DFT (PBE) run on Mn4SnP10 (space group R3m) finished: heat of formation = 0.02 eV atom⁻¹
DFT (PBEsol) run on orthorhombic lanthanum dititanate (space group #36), -0.5% biaxial strain parallel to (010) finished: largest La–ligand distance in the first coordination shell = 3.027 Å, out-of-plane strain ε⊥ for the (010) orientation = 0.408 %
DFT (r2SCAN) run on CuCoSi2 (space group #31) finished: density of states within about 0.2 eV of the Fermi energy = 0.372 states/eV per atom
DFT (r2SCAN) run on Sr4Mn3F14 (space group P-62m) finished: net magnetic moment μ = 0.24 μB/atom
PET-OMat-S (machine-learned potential) run on MoRu4 (space group P-6m2) finished: atomic volume = 14.2 Å³ per atom
PET-OMAD-S (machine-learned potential) run on Ge2Bi2Te5 (space group Cm) finished: atomic volume = 31.3 Å³ per atom
PBE+D3(BJ) run on ZnSn2O3 (space group #129), pressure: 0.5 GPa finished: atomic volume = 16.9 Å³ per atom
DFT (PBEsol) run on Cu2Li (space group #164), in the LiAg2 lattice finished: mean nearest-neighbour distance = 2.651 Å, mean bond length between the Cu site and its 12 nearest neighbours = 2.795 Å
PBEsol0 run on ordered In0.25Ga0.75As (space group #115) finished: calculated band gap Eg = 1.49 eV; vs measured: In0.25Ga0.75As (alloy, F-43m): band gap = 1.18 eV (film, strained on GaAs, optical measurement)
DFT (PBE) run on Heusler TiCo2Sn (space group Fm-3m), +2% uniaxial strain along [110] finished: mean carrier speed at the Fermi energy = 3.233 10⁵ m/s, largest local spin magnetic moment μ_spin = 1.047 μ_B; vs measured: unstrained TiCo2Sn (Fm-3m): ordered moment = 1.03 μB (for Co, Moment per Co)
DFT (r2SCAN) run on sodium molybdate (space group #63), in the Na2CrO4 lattice (remark: without LO-TO splitting) finished: highest optical phonon frequency at Γ = 951 1/cm; vs measured: unstrained Na2MoO4 (cubic spinel, Fd-3m): highest zone-centre phonon = 888 cm⁻¹ (powder, 300 K, Raman spectroscopy)
DFT (PBE) run on lead zirconate (space group #62), +1% uniaxial deformation along [010] finished: calculated band gap Eg = 2.76 eV
DFT (PBE) run on Sn4CuAg11 (space group #25) finished: largest Sn–ligand distance in the first coordination shell = 3.100 Å
DFT (PBE) run on sodium lanthanum titanate (space group #123), in the NaLaZr2O6 lattice (remark: doubtful) finished: average electron effective mass = 0.75 m_e
DFT (PBEsol) run on Pb3ZrTi2O9 (space group Pm), -1.6% uniaxial strain along [001] finished: largest Ti–ligand distance in the first coordination shell = 2.242 Å, average lateral strain = 0.586 %
mBJ run on Ti2ZrHfO8 (space group #44) finished: calculated minimum direct energy gap = 3.469 eV
LDA (VWN) run on SnVSe4 (space group #164), -3.6% biaxial strain parallel to (0001) finished: net magnetic moment μ = 0.13 μB/atom
MACE-MPA-0+D3(BJ) (machine-learned potential) run on HfZrO4 (space group R-3m) finished: heat of formation = -3.64 eV atom⁻¹
DFT (PBEsol) run on Al2YBN4 (space group #8), pressure: 6 GPa finished: atomic volume = 9.5 Å³ per atom
DFT (PBEsol) run on TaVSe5 (space group I4mm), at 1 GPa finished: length of lattice vector a = 6.573 Å, unit cell dimension c = 11.49 Å, calculated density = 4.194 g/cm3, mean nearest-neighbour distance = 2.319 Å, distance from tantalum to the closest atom in its first coordination shell = 2.345 Å, largest Ta–ligand distance in the first coordination shell = 2.444 Å
PBE+D3(BJ) run on Br2Cl3F3 (space group #8), +2.25% biaxial strain parallel to (001) (remark: doubtful) finished: unit-cell parameter b = 6.779 Å
PET-OMat-S (machine-learned potential) run on LiTl2Bi3Se6 (space group C2/m) finished: heat of formation = -0.52 eV atom⁻¹
vdW-DF-cx run on MoReO6 (space group #123), pressure: 7.5 GPa finished: density of states within about 0.2 eV of the Fermi energy = 0.154 states/eV per atom
DFT (PBE) run on Ga4ScYN6 (space group #8), +1.2% biaxial strain parallel to (001) finished: strain energy = 2.832 meV atom⁻¹, average in-plane stress (tensile positive) = 3.148 GPa
DFT (PBE) run on Bi2Pt3Se2 (space group #199), +1% uniaxial deformation along [110] finished: atomic volume = 23.4 Å³ per atom
DFT (PBEsol) run on NiHf6Sb2 (space group #189), -1% biaxial strain parallel to (0001) finished: length of lattice vector a = 7.546 Å, unit cell dimension c = 3.608 Å, calculated density = 12.81 g/cm3, mean nearest-neighbour distance = 2.764 Å, distance from nickel to the closest atom in its first coordination shell = 2.555 Å, largest Ni–ligand distance in the first coordination shell = 2.555 Å; vs measured: unstrained NiHf6Sb2 (P-62m): a = 7.64, c = 3.641 Å (polycrystal, powder XRD)
PW91 run on AlIn2N3 (space group #36), -0.8% biaxial strain parallel to (100) finished: hole eff. mass (directional harmonic avg.) = 0.361 m_e, strain energy = 1.656 meV atom⁻¹, average in-plane stress (tensile positive) = -2.141 GPa
SevenNet-l3i5 (machine-learned potential) run on IrLaKO4 (space group #107), -0.75% biaxial strain parallel to (110) finished: atomic volume = 14.2 Å³ per atom
DFT (r2SCAN) run on AlCuCo (space group #69) finished: density of states within about 0.2 eV of the Fermi energy = 0.563 states/eV per atom, spin polarization ratio near the Fermi energy = -36.64 %, largest local spin magnetic moment μ_spin = 1.529 μ_B
DFT (PBE) run on vanadium pentasulfide (space group #59) finished: heat of formation = -0.53 eV atom⁻¹
DFT (r2SCAN) run on cubic BaTiO3 (space group Pm-3m), +1.6% biaxial strain in the (001) plane finished: average in-plane stress (tensile positive) = 5.107 GPa
DFT (PBE) run on PdCoOSe (space group R3m) finished: atomic volume = 14.5 Å³ per atom